trigonal Bi3 I7 Te1 [P3m1, trigonal] by HSE06 with spin-orbit coupling → share of the conduction edge's spins on one axis in HSE06 50 %, spin splitting at the conduction edge in HSE06 29 meV, band gap with spin-orbit coupling in HSE06 1.40 eV, spin splitting at the valence edge in HSE06 24 meV, Rashba coefficient of the conduction edge in HSE06 0.69 eV Å, overall share of the conduction edge's spins on one axis in HSE06 50 %
monoclinic B3 Bi1 Cd4 O10 [Cm, monoclinic] by HSE06 with spin-orbit coupling → share of the conduction edge's spins on one axis in HSE06 95 %, spin splitting at the conduction edge in HSE06 60 meV, band gap with spin-orbit coupling in HSE06 3.31 eV, spin splitting at the valence edge in HSE06 15 meV, Rashba coefficient of the conduction edge in HSE06 0.68 eV Å, overall share of the conduction edge's spins on one axis in HSE06 82 %
orthorhombic Rb2 Te4 Zn3 [C222, orthorhombic] by HSE06 with spin-orbit coupling → share of the conduction edge's spins on one axis in HSE06 52 %, spin splitting at the conduction edge in HSE06 1 meV, band gap with spin-orbit coupling in HSE06 1.88 eV, spin splitting at the valence edge in HSE06 1 meV, Rashba coefficient of the conduction edge in HSE06 0.17 eV Å, Rashba coefficient of the valence edge in HSE06 0.09 eV Å
TlSnTeBr [R3m] by HSE06 with spin-orbit coupling → share of the conduction edge's spins on one axis in HSE06 96 %, spin splitting at the conduction edge in HSE06 7 meV, band gap with spin-orbit coupling in HSE06 0.67 eV, share of the valence edge's spins on one axis in HSE06 50 %, spin splitting at the valence edge in HSE06 206 meV, Rashba coefficient of the conduction edge in HSE06 0.38 eV Å
orthorhombic mercuric bromoiodide [Cmc21, orthorhombic] by HSE06 with spin-orbit coupling → share of the conduction edge's spins on one axis in HSE06 65 %, spin splitting at the conduction edge in HSE06 15 meV, band gap with spin-orbit coupling in HSE06 2.67 eV, share of the valence edge's spins on one axis in HSE06 99 %, spin splitting at the valence edge in HSE06 40 meV, linear coefficient of the conduction edge's spin splitting in HSE06 0.27 eV Å; vs measured: HgIBr (alloy, Cmc21): band gap = 2.7 eV (approximate absorption edge from UV-vis diffuse reflectance)
Na2CaCdAs2 [Pmc21] by HSE06 with spin-orbit coupling → share of the conduction edge's spins on one axis in HSE06 61 %, spin splitting at the conduction edge in HSE06 0.000 meV, band gap with spin-orbit coupling in HSE06 0.80 eV, share of the valence edge's spins on one axis in HSE06 100 %, spin splitting at the valence edge in HSE06 31 meV, Rashba coefficient of the conduction edge in HSE06 0.09 eV Å
trigonal Ag1 I1 Se1 Sn1 [P3m1, trigonal] by HSE06 with spin-orbit coupling → share of the conduction edge's spins on one axis in HSE06 50 %, spin splitting at the conduction edge in HSE06 168 meV, band gap with spin-orbit coupling in HSE06 1.36 eV, spin splitting at the valence edge in HSE06 70 meV, Rashba coefficient of the conduction edge in HSE06 1.29 eV Å, overall share of the conduction edge's spins on one axis in HSE06 50 %
rhombohedral Bi2 Cd1 O6 Sn1 [R3, rhombohedral] by HSE06 with spin-orbit coupling → share of the conduction edge's spins on one axis in HSE06 62 %, spin splitting at the conduction edge in HSE06 328 meV, band gap with spin-orbit coupling in HSE06 3.84 eV, spin splitting at the valence edge in HSE06 9 meV, Rashba coefficient of the conduction edge in HSE06 1.06 eV Å, overall share of the conduction edge's spins on one axis in HSE06 61 %
orthorhombic P3 Sb1 Sn2 Zn2 [Pmm2, orthorhombic] by HSE06 with spin-orbit coupling → share of the conduction edge's spins on one axis in HSE06 90 %, spin splitting at the conduction edge in HSE06 0.000 meV, band gap with spin-orbit coupling in HSE06 0.44 eV, share of the valence edge's spins on one axis in HSE06 65 %, spin splitting at the valence edge in HSE06 0.000 meV, Rashba coefficient of the conduction edge in HSE06 0.13 eV Å
trigonal Bi3 Br7 Te1 [P3m1, trigonal] by HSE06 with spin-orbit coupling → share of the conduction edge's spins on one axis in HSE06 50 %, spin splitting at the conduction edge in HSE06 4 meV, band gap with spin-orbit coupling in HSE06 1.86 eV, spin splitting at the valence edge in HSE06 160 meV, Rashba coefficient of the conduction edge in HSE06 0.16 eV Å, overall share of the conduction edge's spins on one axis in HSE06 50 %
AgHg2Te2I [Imm2] by HSE06 with spin-orbit coupling → share of the conduction edge's spins on one axis in HSE06 64 %, spin splitting at the conduction edge in HSE06 13 meV, band gap with spin-orbit coupling in HSE06 0.73 eV, share of the valence edge's spins on one axis in HSE06 98 %, spin splitting at the valence edge in HSE06 5 meV, Rashba coefficient of the conduction edge in HSE06 0.70 eV Å
Ag4PbSI4 [P3m1] by HSE06 with spin-orbit coupling → share of the conduction edge's spins on one axis in HSE06 50 %, spin splitting at the conduction edge in HSE06 33 meV, band gap with spin-orbit coupling in HSE06 1.59 eV, spin splitting at the valence edge in HSE06 0.000 meV, Rashba coefficient of the conduction edge in HSE06 0.64 eV Å, Rashba coefficient of the valence edge in HSE06 0.01 eV Å
rhombohedral Bi2 Cd1 O6 Zr1 [R3, rhombohedral] by HSE06 with spin-orbit coupling → share of the conduction edge's spins on one axis in HSE06 95 %, spin splitting at the conduction edge in HSE06 293 meV, band gap with spin-orbit coupling in HSE06 3.83 eV, spin splitting at the valence edge in HSE06 21 meV, Rashba coefficient of the conduction edge in HSE06 1.13 eV Å, overall share of the conduction edge's spins on one axis in HSE06 86 %
rhombohedral Ag3 I3 Pb1 S1 [R3m, rhombohedral] by HSE06 with spin-orbit coupling → share of the conduction edge's spins on one axis in HSE06 50 %, spin splitting at the conduction edge in HSE06 159 meV, band gap with spin-orbit coupling in HSE06 1.56 eV, spin splitting at the valence edge in HSE06 16 meV, Rashba coefficient of the conduction edge in HSE06 1.63 eV Å, overall share of the conduction edge's spins on one axis in HSE06 50 %
monoclinic Br1 Cs1 Ge1 I2 [Pc, monoclinic] by HSE06 with spin-orbit coupling → share of the conduction edge's spins on one axis in HSE06 100 %, spin splitting at the conduction edge in HSE06 19 meV, band gap with spin-orbit coupling in HSE06 1.03 eV, share of the valence edge's spins on one axis in HSE06 66 %, spin splitting at the valence edge in HSE06 1 meV, Rashba coefficient of the conduction edge in HSE06 1.01 eV Å
orthorhombic mercurous tellurite [Pma2, orthorhombic] by HSE06 with spin-orbit coupling → share of the conduction edge's spins on one axis in HSE06 97 %, spin splitting at the conduction edge in HSE06 23 meV, band gap with spin-orbit coupling in HSE06 2.94 eV, spin splitting at the valence edge in HSE06 0.000 meV, Rashba coefficient of the conduction edge in HSE06 0.33 eV Å, Rashba coefficient of the valence edge in HSE06 0.03 eV Å